{"compound": "Mo2S3Se", "space_group": "P3m1", "system": "neutral molybdenum vacancy (VMo) (next to 3 S and 3 Se), 24-atom supercell, elemental reference states", "method": "PBE+D3(BJ)", "formation energy [eV]": 5.82}
{"compound": "Mo6RuNi", "space_group": "Pm-3", "system": "Pt substituting for Ni, 1 in 4", "method": "DFT (PBEsol)", "lattice constant a [Å]": 4.896, "mean distance from the doped site to its 12 nearest neighbours [Å]": 2.790, "change in volume per atom [%]": 0.892}
{"compound": "LaCu2Si2", "space_group": "I4/mmm", "system": "(100)-oriented surface, thickness t = 6.2 Å", "method": "DFT (r2SCAN)", "remark": "doubtful: it includes the strain energy of another functional's geometry", "surface energy [J/m²]": 1.55}
{"compound": "CoAl", "space_group": "C2/m", "system": "(001)-oriented surface, thickness t = 15.5 Å", "method": "DFT (PBEsol)", "remark": "doubtful", "magnetic moment [μB per atom]": 0.19}
{"compound": "C11b WSi2", "system": "(100)-oriented surface, thickness t = 8.1 Å", "measured": "WSi2 (I4/mmm): work function 4.62 eV", "method": "DFT (PBE)", "work function [eV]": 4.98}
{"compound": "In3GaTe4", "space_group": "I422", "method": "DFT (r2SCAN)", "formation energy [eV per atom]": -0.32}
{"compound": "InAlSe3", "space_group": "R3c", "system": "(11-20) surface, 13.3 Å film", "method": "HSE06@PBE", "ionization energy [eV]": 6.46}
{"compound": "NaLiMgMn3O8", "space_group": "R3m", "method": "HSE03", "magnetic moment [μB per atom]": 0.64}
{"compound": "PdSeS", "space_group": "Pca21", "system": "(100)-oriented surface, thickness t = 5.8 Å", "measured": "bulk PdSeS (alloy, Pbca): band gap 0.65 eV", "method": "DFT (PBE)", "calculated band gap [eV]": 0.74}
{"compound": "IrO2", "space_group": "P42/mnm", "system": "neutral Ir vacancy, 24-atom cell, Ir-rich", "method": "DFT (LDA)", "remark": "doubtful: it includes the strain energy of another functional's geometry", "formation energy [eV]": 3.71}
{"compound": "L12 MnNi3", "space_group": "Pm-3m", "system": "(111)-oriented surface, thickness t = 4.0 Å", "method": "DFT (PBEsol)", "surface energy [J/m²]": 2.35}
{"compound": "BAs", "system": "neutral As vacancy in a sheet, 32-atom cell", "method": "PBEsol+D3(BJ)", "net spin moment of the cell [μB]": 1, "largest spin moment on one atom [μB]": 0.389}
{"compound": "WMoS2Te2", "space_group": "Pm", "system": "sheet, 2 layers", "method": "optB86b-vdW", "density of states within about 0.2 eV of the Fermi level [states/eV per atom]": 0.256}
{"compound": "Cs3RbF4", "space_group": "Pm-3m", "system": "neutral fluorine vacancy (VF) (next to 6 Cs), calculated in a cell of 32 atoms", "method": "HSE03", "calculated widest gap near the Fermi level [eV]": 5.897, "calculated gap between filled and empty levels [eV]": 0.425, "net spin moment of the cell [μB]": 1, "largest spin moment on one atom [μB]": 0.021}
{"compound": "Y2O3", "space_group": "R-3c", "system": "(0001) surface, 10.1 Å film", "measured": "Y2O3 (Ia-3): electron affinity 1.84 eV", "method": "DFT (PBE)", "electron affinity [eV]": 1.26}
{"compound": "MnAs", "space_group": "Pnma", "system": "(001)-oriented surface, thickness t = 11.9 Å", "method": "DFT (PBEsol)", "magnetic moment [μB per atom]": 0.97}
{"compound": "BaSrCu4O4", "space_group": "I-4m2", "method": "WC", "remark": "doubtful: it includes the strain energy of another functional's geometry", "energy of mixing from SrCu2O2 and BaCu2O2 in the I41/amd structure [meV/atom]": 7.983}
{"compound": "InAl2SbAs2", "space_group": "Imm2", "system": "(100) surface, 6.3 Å film", "method": "DFT (LDA)", "remark": "doubtful: the gap is so narrow that the bands may be crossed or inverted", "calculated smallest direct gap [eV]": 0.467}
{"compound": "CaSb2", "space_group": "P21/m", "system": "(010)-oriented surface, thickness t = 4.3 Å", "method": "PET-OMat-S (machine-learned potential)", "surface energy [J/m²]": 0.43}
{"compound": "Al2InGa9Se12", "space_group": "P31m", "method": "PBE+D3(BJ)", "electron effective mass [electron masses]": 0.12}
{"compound": "ZrTiSe4", "space_group": "P2/m", "method": "PBE+D3(BJ)", "mean spacing of the layers [Å]": 5.924}
{"compound": "Mg2SSe", "space_group": "R3m", "system": "(11-20)-oriented surface, thickness t = 14.2 Å", "method": "HSE06@PBE", "ionization energy [eV]": 6.85}
{"compound": "HfTiGe2Si2", "space_group": "C2", "method": "PET-OMat-S (machine-learned potential)", "lowest optical phonon at the zone centre (negative if imaginary) [cm⁻¹]": 105.5}
{"compound": "Sr2SnTiO6", "space_group": "P4mm", "method": "rigid-ion Morse (force field)", "remark": "doubtful", "volume [Å³ per atom]": 12.8}
{"compound": "Li3LaCSe", "space_group": "P3m1", "system": "(11-20)-oriented surface, thickness t = 6.1 Å", "method": "AM05", "ionization energy [eV]": 2.86}
{"compound": "MnP-type NiGe", "system": "(001)-oriented surface, thickness t = 8.8 Å", "method": "DFT (LDA)", "work function [eV]": 4.62}
{"compound": "ZrGeTe4", "space_group": "Cmc21", "system": "(110)-oriented surface, thickness t = 7.7 Å", "method": "HSE06@PBE", "calculated smallest direct gap [eV]": 0.963}
{"compound": "HfZrGe2O8", "space_group": "C2", "system": "neutral germanium vacancy (VGe) (site 2 of 2), calculated in a cell of 24 atoms", "method": "DFT (PBEsol)", "remark": "doubtful: it relaxed to a cell whose proportions differ from the given one's by over 8%", "net spin moment of the cell [μB]": 4, "largest spin moment on one atom [μB]": 0.589}
{"compound": "alpha-PbO2-type GeO2", "space_group": "Pbcn", "system": "neutral interstitial oxygen (O_{i}), supercell of 24 atoms, under oxygen-rich conditions", "method": "r²SCAN+rVV10", "remark": "doubtful: it includes the strain energy of another functional's geometry", "formation energy [eV]": 4.24}
{"compound": "ThTl3", "space_group": "Pm-3m", "measured": "band gap 0 eV (a metal, no gap)", "method": "DFT (PBEsol)", "calculated band gap [eV]": 0.00}
{"compound": "B3AlP2As2", "space_group": "Cm", "system": "(010)-oriented surface, thickness t = 6.8 Å", "method": "DFT (PBEsol)", "surface energy [J/m²]": 1.02}
{"compound": "Ca2BiNbO6", "space_group": "Amm2", "system": "tantalum-on-niobium substitution (TaNb), substituted fraction x = 1/4", "method": "DFT (r2SCAN)", "remark": "doubtful", "substitution energy [eV]": -0.47}